First-principles data

Formula	Space group	System	Method	Computed band gap [eV]	measured
Mg2Pd3Sb	P-3m1, #164	-	HSE12	0.0	-
K2TlAsCl6	R3, #146	+1.6% biaxial (11-20) strain at constant perpendicular cell length	DFT-PBEsol	2.2	-
SrMgO2	P3121, #152	-	DFT-PBEsol	3.2	-
ordered PbS0.5Se0.25Te0.25	I-4m2, #119	pressurized to 0.5 GPa	hybrid DFT (HSE06)	0.5	-
TaWV2S8	Pmm2, #25	under biaxial strain of +2.4% in the (010) plane	HSEsol	0.0	-
ordered Sn0.5Si0.5HfO4	Immm, #71	-	hybrid DFT (HSE06)	3.8	-
Co2FePb	Fm-3m, #225	-	hybrid DFT (HSE06)	0.0	-
Sr3PbS4	Pmmm, #47	-	GAM	2.5	-
InTaO4 (indium tantalate)	I41/a, #88	at the lattice parameters of BiTaO4	evGW@r2SCAN	3.9	-
Ca2Sn (dicalcium stannide)	Fm-3m, #225	at the lattice parameters of Ca2Ge	hybrid DFT (HSE06)	1.0	unstrained Ca2Sn (Pnma): band gap 0.9 eV (298 K, from conductivity slope or optical absorption edge, not stated which)
Rh2In3	P-3m1	-1.6% uniaxial strain along [0001]	hybrid DFT (HSE06)	0.0	-
N (nitrogen)	C2221, #20	pressurized to 2 GPa	rVV10	6.6	N2 (Pa-3): optical gap 8.5 eV (film, 6 K, VUV absorption)
Ag8Al	I4/mmm, #139	under biaxial strain of -3% in the (110) plane	HISS	0.0	-
MgCuPdAu	Pmmm, #47	-	hybrid DFT (HSE06)	0.0	-
BaPdAlGa	R3m, #160	at the lattice parameters of BaPdZnGa	DFT (LDA)	0.0	-
TiGe3O8	C222, #21	-	hybrid DFT (HSE06)	4.7	-
Cd2Zn4S2TeSe3	C2, #5	-	hybrid DFT (HSE06)	1.9	-
NSe2O	P-1	at 0.5 GPa	r2SCAN+rVV10	1.0	-
LiNbO3-type zinc metastannate	R3c, #161	-	hybrid DFT (HSE06)	3.2	band gap 3.4 eV
CdZrN2	R-3m, #166	-	DFT-PBEsol	1.7	-
Ca2PbBr6	C2/m, #12	+2.4% biaxial (001) strain at constant perpendicular cell length	TASK	5.0	-
ZrScAg8	P4/m, #83	-	r2SCAN+SOC	0.0	-
PbCd3Se2S2	C2, #5	-	DFT (r2SCAN)	1.8	-
ZrVBr6	P-31m, #162	pressurized to 3 GPa	PBEsol+DMFT	1.4	-